G0W0 with spin-orbit coupling run on trigonal LiBaAgS2 (lithium barium silver sulfide) (space group No. 156) finished: calculated band gap = 2.88 eV
HSE06 run on tetragonal double perovskite Sr2CdWO6 (space group No. 87) finished: calculated band gap = 4.71 eV
HSE06 run on trigonal intermetallic Mg2PbBi2 (space group No. 164) finished: calculated band gap = 0.66 eV
DD-r2SCANH with spin-orbit coupling run on Cd2AuAlTe4 (space group I-42m) finished: calculated band gap = 1.30 eV
HSE06 run on KTl3F4 (space group P4mm) finished: calculated band gap = 3.62 eV
r2SCAN+rVV10 run on triclinic Zr(SCN)2S (space group No. 2) finished: calculated band gap = 1.51 eV
r2SCAN run on hexagonal Th3C2As (space group No. 194) finished: calculated band gap = 0.00 eV
HSE06 run on orthorhombic SCl4 (space group No. 65) finished: calculated band gap = 1.03 eV
HSE06 run on rhombohedral SrBC3N3 (space group No. 167) finished: calculated band gap = 2.66 eV
r2SCAN+rVV10 run on monoclinic Ga2CrS4 (gallium chromium sulfide) (space group No. 12) finished: calculated band gap = 0.15 eV
r2SCAN+rVV10 run on Na2WO4 (space group C2/c) finished: calculated band gap = 4.36 eV
HSE06 run on hexagonal SrO (strontium oxide) (space group No. 194) finished: calculated band gap = 4.95 eV; vs measured: SrO (NaCl type, Fm-3m): band gap = 6.0 eV (approximate)
LDA run on KAu2Zn3 (space group P6/mmm) finished: calculated band gap = 0.00 eV
HSE06 run on NaCaSb (space group Pnma) finished: calculated band gap = 1.78 eV
HSE06 run on monoclinic BPO4 (space group No. 8) finished: calculated band gap = 8.40 eV
HSE06 run on monoclinic CsTlBi2S4 (cesium thallium bismuth sulfide) (space group No. 6) finished: calculated band gap = 1.71 eV
HSE06 run on monoclinic Ge3Se2Br2 (space group No. 15) finished: calculated band gap = 1.48 eV
r2SCAN+rVV10 run on tetragonal NH4Na2I3 (space group No. 121) finished: calculated band gap = 4.11 eV
DD-r2SCANH with spin-orbit coupling run on rhombohedral Zr2N2ICl (space group No. 160) finished: calculated band gap = 1.51 eV
DD-r2SCANH run on monoclinic CaAl2SiO6 (space group No. 14) finished: calculated band gap = 8.78 eV
HSE06 run on InSnSbO6 (space group P312) finished: calculated band gap = 2.41 eV
HSE06 run on CsPbClF2 (space group I4mm) finished: calculated band gap = 4.87 eV
DD-RSH-CAM with spin-orbit coupling run on BaSn2S3 (space group Cm) finished: calculated band gap = 1.09 eV
r2SCAN+rVV10 run on BaHg2 (space group Imma) finished: calculated band gap = 0.00 eV
HSE06 run on tetragonal Ag2ZnF4 (silver zinc fluoride) (space group No. 139) finished: calculated band gap = 2.99 eV
DD-RSH-CAM with spin-orbit coupling run on triclinic NaCaIBr2 (space group No. 2) finished: calculated band gap = 6.57 eV
HSE06 run on orthorhombic GaPO4 (space group No. 20) finished: calculated band gap = 6.65 eV; vs measured: GaPO4 (P3121): band gap = 7.1 eV
r2SCAN+rVV10 run on monoclinic Pb2TeO5 (space group No. 15) finished: calculated band gap = 2.66 eV
HSE06 run on monoclinic Ag2InRhF8 (silver indium rhodium fluoride) (space group No. 3) finished: calculated band gap = 3.42 eV
r2SCAN run on cubic Ac3Po4 (space group No. 220) finished: calculated band gap = 0.00 eV
an optimally tuned hybrid run on PON (space group P212121) finished: calculated band gap = 7.57 eV
r2SCAN+rVV10 run on PbCl4 (space group C2/c) finished: calculated band gap = 2.02 eV